Calculated properties

We ran r²SCAN+SOC on Hf3Ti2S5Se5 (Cm, No. 8) (remark: doubtful: the gap is so narrow that the bands may be crossed or inverted) and found that its calculated band gap is 0.11 eV.

We ran HISS on CrBiS2 (R-3m, No. 166) and found that its calculated band gap is 0.00 eV.

We ran HSE06 hybrid DFT on Y2C3N6 (R-3c, No. 167) (+3.6% biaxial strain in the (0001) plane) and found that its perpendicular strain ε⊥ along the (0001) normal is -1.866 %.

When Ir3Fe3Ni (Cmcm, No. 63) is calculated with TM, the DOS within ~0.4 eV of EF is 0.982 states/eV per atom and the highest spin magnetic moment among all atomic sites is 2.536 μ_B.

When ordered Hg0.6Zn0.4Te (R3m, No. 160) is calculated with HSE06 hybrid DFT (remark: doubtful: it includes the strain energy of another functional's geometry), the formation energy per atom is -0.39 eV atom⁻¹.

When Fe6IrSi (R-3m, No. 166) (on the lattice of Fe6IrGa) is calculated with PET-OMat-S (machine-learned potential), the bulk elastic modulus is 149 GPa.

We ran HSE06 hybrid DFT on MgZnGeSiAs4 (I-4, No. 82) (+2.4% uniaxial strain along [110]) and found that its cell length c is 10.94 Å, its crystallographic density Dx is 4.363 g/cm³, its nearest-neighbor distance averaged over all atoms is 2.421 Å, its minimum first-shell distance around Si is 2.366 Å, its maximum first-shell bond length around silicon is 2.379 Å and its mean ε_trans is -0.676 %.

When Ti5Al2C3 (R-3m, No. 166) (+2% uniaxial strain along [11-20]) is calculated with GGA-PBEsol, the DOS within ~0.2 eV of EF is 0.337 states/eV per atom, the ΔE vs. the undeformed cell is 4.938 meV per atom and the tension-positive uniaxial stress is 6.092 GPa.

When La3YLu2O9 (P3m1, No. 156) is calculated with WC (remark: doubtful: it includes the strain energy of another functional's geometry), the formation energy per atom is -3.55 eV atom⁻¹.

When MgZn3Se2Te2 (Cmm2, No. 35) is calculated with HSE06 hybrid DFT, the calculated Eg^dir is 2.056 eV.

We ran PET-OMat-S (machine-learned potential) on LiNbCoAl (P42/mmc, No. 131) and found that its relative energy vs. F-43m ordering is 221.0 meV per atom.

When In3Ga2AlP6 (Pm) (at 3 GPa) is calculated with HSE06@PBE, the calculated Eg^dir is 2.083 eV.

When Fe2Pd3Ni3 (Pmmm, No. 47) (-3% biaxial strain in the (001) plane, other dimensions held) is calculated with GGA-PBEsol, the ΔE vs. the undeformed cell is 35.41 meV per atom and the mean in-plane normal stress in the tension-positive convention is -16.20 GPa.

We ran HSE12 on Co8BC3 (C2/m, No. 12) (no spin) and found that its calculated band gap is 0.00 eV.

When TiV2Ga3 (Cmmm, No. 65) is calculated with GGA-PBEsol, the V/N is 14.0 Å^3/atom.

When Mn3Fe2Co2 (R3m) (+1% biaxial strain in the (0001) plane) is calculated with HSE06 hybrid DFT, the DOS within ~0.2 eV of EF is 0.859 states/eV per atom, the ΔE vs. the undeformed cell is 4.533 meV per atom and the mean in-plane normal stress in the tension-positive convention is 7.184 GPa.

When GeI3 (R-3) is calculated with HSE06+D3, the V/N is 46.6 Å^3/atom.

We ran DFT-LDA on wurtzite InAs (+0.8% biaxial strain in the (10-10) plane) and found that its V/N is 27.7 Å^3/atom. As measured, unstrained InAs (F-43m) has a volume of 27.79 Å³/atom (diffraction).

When Mg2SiGeP2As2 (P1) (P1 order with 58% unlike pairs) is calculated with PET-OMat-S+D3(BJ) (machine-learned potential), the bulk elastic modulus is 65 GPa.

When Hf3ZrSe3Te5 (P3m1) (at 2 GPa) is calculated with vdW-DF-cx, the calculated band gap is 0.00 eV.

When C6H8FNS2 (P41, No. 76) is calculated with HSE06+D3, the calculated band gap is 4.90 eV.

We ran r2SCAN meta-GGA on Y4Hf3 (I4/mmm, No. 139) (+1% biaxial strain in the (001) plane) and found that its perpendicular strain ε⊥ along the (001) normal is -1.325 %.

When Mg2Hg5S5Se2 (Cm, No. 8) is calculated with PET-OMat-S (machine-learned potential), the bulk elastic modulus is 48 GPa.

We ran GGA-PBEsol on Ga2AlP3 (C222) and found that its V/N is 20.2 Å^3/atom.